Simulation summary

potassium zinc titanium selenide (K2ZnTiSe4) in P2_1 by r2SCAN+rVV10 -> net magnetic moment μ 0.00 Bohr magnetons per atom
Rb3AgPdO4 in Cmcm by HSE06 -> computed direct band gap 2.40 eV
AgP8I in Pm by r²SCAN -> effective hole mass m_h* along the direction of largest mass 4.43 m_e, splitting between the top two valence bands at the VBM 0.76 eV, smallest vertical gap to the next band up among states near the conduction band edge 0.31 eV, closest approach in energy of the top valence band to the next lower band around the VBM 0.63 eV, splitting between the spin-up and spin-down conduction band minima 0.00 eV, energy separation between the VBM and the opposite-spin valence band edge 0.00 eV
zinc-blende lithium iodide by HSE06 -> computed direct band gap 5.47 eV; vs lab value: LiI (NaCl structure, Fm-3m): band gap = 6.1 eV
lanthanum rhenium hydride (LaReH9) in P-6m2 by GGA-PBEsol -> E_form -0.29 eV atom⁻¹
BaZrN2 in P4/nmm by HSE06 -> computed E_gap 2.04 eV; vs lab value: band gap = 1.97 eV (polycrystal, optical absorption edge)
AcC6 in P6/mmm by r²SCAN -> crystal density 5.96 g/cm3, energy above the convex hull of competing phases -8 meV/atom, cohesive energy E_c 7.15 eV atom⁻¹, D(E_F) 0.22 per eV per atom
LiPdCd2 in Fm-3m, wavelength: 633, thickness: 10 by PBEsol, from the optical spectrum -> free-carrier plasma frequency ω_p 7.95 eV
Li2NiSi in F-43m by r²SCAN -> lowest principal value of ρ_e-ph at 300 K from the r2SCAN functional 7.90 μΩ·cm, ρ_max/ρ_min over crystal directions in r2SCAN 1, phonon-limited resistivity at 77 K from the Ziman formula (r2SCAN) 0.86 μΩ·cm, temperature coefficient of the phonon-limited resistivity at 300 K in r2SCAN 0.40 % per K, Drude relaxation time at 300 K (r2SCAN) 12.5 fs, r2SCAN plasma frequency 7.05 eV
CdSb (cadmium antimonide) in Pbca by r2SCAN+rVV10 -> E_form -0.08 eV atom⁻¹; vs lab value: formation enthalpy = -14.4 kJ/mol (298 K)
barium niobium oxide (Ba2Nb5O9) in P4/mmm by r2SCAN, for the best-conducting or the mean polarisation (remark: above a zero of ε1 at 0.90 eV that is too damped to count) -> energy of the first plasmon for the polarisation of highest conductivity or averaged over polarisations 13.37 eV
Y2C electride in R-3m by r2SCAN+rVV10 -> largest principal plasma frequency 2.80 eV, average in-plane plasma frequency 2.80 eV
K2BaSrAs2 in R3m by r2SCAN+rVV10 -> computed Kane energy at the minimum direct band gap 0.07 eV
CsGaS2-mC16 in C2/c, temperature: 300 by Boltzmann equation in PET-MAD, on a structure that the potential relaxed and DFT didn't -> coherence (tunnelling) conductivity normalised to total κ_L at 300 K (BTE, MLIP force constants) 6 %, MLIP-BTE ratio of four-phonon to total scattering for heat-conducting modes at T = 300 K 17 %, Λ at κ_cum/κ_L = 0.5 (MLP-based phonon BTE, 300 K) 8.1 nm
willemite-II silicon nitride by GGA-PBEsol -> computed E_gap 3.96 eV; vs lab value: Si3N4 (amorphous): band gap = 5.0 eV (stoichiometric)
Th2SiAs in P4/mmm by r²SCAN -> net magnetic moment μ 0.00 Bohr magnetons per atom
RbGeBr3 (rubidium germanium bromide) in R3m by optB86b-vdW -> crystal density 3.96 g/cm3, energy above the convex hull of competing phases 20 meV/atom
Na2MgSnTe4 in I-4 by HSE06 -> computed E_gap 1.95 eV
Sb3AsO6 in P-1, start: r²SCAN by GW (G₀W₀@r2SCAN) -> computed E_gap 4.03 eV
NaMgBO3 in P213 by r2SCAN, of the electrons alone, at long wavelengths -> refraction index 1.535, Δn 0.000
thallium nickel sulfide (TlNi2S3) in P-3m1 by r²SCAN -> optical permittivity ε_opt 24.80
tantalum copper hydride (Ta2CuH3) in P4/nmm by r²SCAN -> net magnetic moment μ 0.00 Bohr magnetons per atom
ThOs2 in Fd-3m by GGA-PBEsol -> resistivity ρ at 300 K 93.5 μΩ·cm
platinum tin oxide (PtSnO4) in P2/m, temperature: 300, grain: 20 by Boltzmann equation in PET-MAD, on a structure that the potential relaxed and DFT didn't -> mean phonon thermal conductivity κ_ph at 300 K from the Peierls-Boltzmann equation with a learned interatomic potential 26.10 W/(m K), MLIP-BTE lattice thermal conductivity κ_L in the best-conducting direction at 300 K 40.92 W/(m K), phonon thermal conductivity κ_ph in the direction where it is lowest, from the Boltzmann equation with an ML potential at 300 K 16.95 W/(m K), ratio of κ_L along the most conductive direction to that along the least conductive at 300 K (Boltzmann transport, ML interatomic potential) 2.41, directionally averaged lattice thermal conductivity κ_L of the isotopically pure crystal at 300 K from the phonon BTE with an ML potential 26.66 W/(m K), average phonon broadening relative to mode frequency at 300 K from the BTE with a machine-learning force field 0.9 %
barium niobium vanadium oxide (BaNbVO6) in Pc by DD-r2SCANH with spin-orbit coupling -> difference between the lowest direct and fundamental band gaps (E_dir − E_g) in DD-r2SCANH 0.07 eV
ordered PbI1.5Br0.5 in Pmn2_1 by r2SCAN+rVV10 -> E_form -0.78 eV atom⁻¹
RbGeBrCl2 in Pna21 by r²SCAN (remark: without LO-TO splitting) -> top zone-centre optical mode 288 cm-1
Ba2Ag3Ge5 in P-4m2 by PBEsol, quasi-harmonic to first order -> direction-averaged linear CTE at 300 K from PBEsol 17.3 ×10⁻⁶ K⁻¹, average α_L (PBEsol, 300–1000 K) 17.8 ×10⁻⁶ K⁻¹, Grüneisen γ (PBEsol, 300 K) 1.84, PBEsol thermal pressure coefficient at 300 K 3.35 MPa/K
LaCd3 in Fm-3m by r²SCAN -> logarithmic average phonon frequency ω_log in r2SCAN 7.3 meV, intrinsic London penetration depth calculated with r²SCAN 47 nm, intrinsic coherence length ξ_0 from r²SCAN 3193 nm, r2SCAN-calculated λ × mean-squared phonon energy 40 meV², superconducting thermodynamic critical field B_c at T = 0 K 2 mT
NbOI2 (niobium oxide diiodide) in C2 by r2SCAN+rVV10 -> electron density-of-states effective mass 2.075 m_e, electron effective mass in the lightest direction 0.47 m_e, electron effective mass in the heaviest direction 11.633 m_e, splitting between the lowest and next conduction bands at the conduction band minimum 0.53 eV, hole DOS mass 4.987 m_e, hole effective mass in the lightest direction 1.158 m_e
Ba2Pt in Pnma by LDA -> crystal density 6.49 g/cm3, D(E_F) 0.43 per eV per atom
CaAl2Si2 in P-3m1 by anisotropic Eliashberg theory in PBEsol -> superconducting transition temperature from anisotropic Eliashberg theory 0.0 K